How well do first-principles methods describe tetragonal Rb2TeI6?

Band gap. Calculations give 1.97 eV with HSE06 and 1.63 eV with r2SCAN+rVV10. Experiment gives 1.43 eV (optical gap, optical) and 1.46 eV (optical gap, 300 K, diffuse reflectance).